Simulation summary

Experiment gives Ni3V2O8 (Kagome staircase, Cmce) a band gap of 2.29 eV (single crystal, 300 K, optical absorption). Within HSE06, Ni3V2O8 in R-3m is found to have a theoretical band gap of 3.62 eV.

Within r²SCAN, monoclinic Ca4Ru8B7 in Pm, no. 6 is found to have a theoretical band gap of 0.00 eV.

monoclinic TlGa4As2P3 in C2, no. 5 was studied in r2SCAN+rVV10, where its theoretical band gap equals 1.12 eV.

Within HSE06, MgCd2PI3 in Pm is found to have a theoretical band gap of 2.44 eV.

Within GGA-PBE, fluorite protactinium(IV) oxide is found to have a theoretical band gap of 0.00 eV.

Within GGA-PBE, rhombohedral SrNi12Si6 in R-3m, no. 166 is found to have a theoretical band gap of 0.00 eV.

triclinic Ag2PtBr5 in P-1, no. 2 was studied in HSE06, where its theoretical band gap equals 1.23 eV.

orthorhombic RbCuCoF7 in Imma, no. 74 was studied in r2SCAN+U, where its theoretical band gap equals 0.72 eV.

monoclinic Li3Ti2O5 in Cm, no. 8 was studied in r2SCAN+U, where its theoretical band gap equals 0.67 eV.

tetragonal CsSr2Br5 in I4/mcm, no. 140 was studied in HSE06, where its theoretical band gap equals 5.79 eV.

trigonal PbAs2O6 in P-31m, no. 162 was studied in r²SCAN, where its theoretical band gap equals 3.02 eV.

monoclinic KGdCuO3 in C2/m, no. 12 was studied in r²SCAN, where its theoretical band gap equals 1.21 eV.

cubic Ag6PdCl8 in Fm-3m, no. 225 was studied in r²SCAN, where its theoretical band gap equals 0.80 eV.

Within HSE06, rhombohedral Sr3Nb2O8 in R-3m, no. 166 is found to have a theoretical band gap of 5.83 eV.

BaLa2S4 in Cmcm (start: r²SCAN) was studied in GW (G0W0 from r2SCAN), where its theoretical band gap equals 2.92 eV.

Within DD-r2SCANH, orthorhombic LiScSiO4 in Pmn2_1, no. 31 is found to have a theoretical band gap of 6.53 eV.

trigonal IrTeI in P-3, no. 147 was studied in HSE06, where its theoretical band gap equals 1.12 eV.

Within r2SCAN+D4, monoclinic cupric bromide in P2_1/c, no. 14 is found to have a theoretical band gap of 0.53 eV.

When NaAsSe2 (gamma, monoclinic Pc) is measured, the band gap is 1.87 eV (powder, 300 K, diffuse reflectance). Within HSE06, monoclinic NaAsSe2 in Cc, no. 9 is found to have a theoretical band gap of 1.67 eV.

orthorhombic TmAsS in Pnma, no. 62 was studied in HSE06 (remark: 4f levels left out), where its theoretical band gap equals 0.00 eV.

Within r²SCAN, tetragonal BaAlBO4 in I-4, no. 82 is found to have a theoretical band gap of 5.29 eV.

Rb2NiPdF6 in R3m was studied in r2SCAN+U, where its theoretical band gap equals 2.28 eV.

hexagonal CsK2Bi in P6_3mc, no. 186 was studied in HSE06, where its theoretical band gap equals 0.46 eV.

monoclinic LuAuSe2 in P2_1/c, no. 14 was studied in HSE06, where its theoretical band gap equals 2.30 eV.

cubic Ac3Au3As4 in I-43d, no. 220 was studied in HSE06, where its theoretical band gap equals 0.65 eV.

rhombohedral AgBiCl6 in R-3, no. 148 was studied in HSE06, where its theoretical band gap equals 0.07 eV.

monoclinic SiPS2 in P2/m, no. 10 was studied in HSE06, where its theoretical band gap equals 2.17 eV.

Within HSE06, tetragonal NaAg2TaS4 in I-42m, no. 121 is found to have a theoretical band gap of 2.12 eV.

When LaZn3P3 (P63/mmc) is measured, the band gap is 0.4 eV (hexagonal ScAl3C3-type, powder, UV-Vis diffuse reflectance). Within GW (G0W0 from r2SCAN), hexagonal LaZn3P3 in P6_3/mmc, no. 194 is found to have a theoretical band gap of 0.53 eV.

tetragonal LaCrOSe in P4/nmm, no. 129 was studied in r²SCAN, where its theoretical band gap equals 0.93 eV.

Within r²SCAN, monoclinic CrVMoO6 in C2/m, no. 12 is found to have a theoretical band gap of 0.05 eV.

Bi2ZnTiO6 in P4mm was studied in an optimally tuned hybrid with spin-orbit coupling, where its theoretical band gap equals 2.10 eV.